C8H7NO6 (P21/m): theory against experiment

Volume
- calculated, r2SCAN+rVV10: 9.27 Å³/atom
- lab: 9.98 Å³/atom (293 K, diffraction)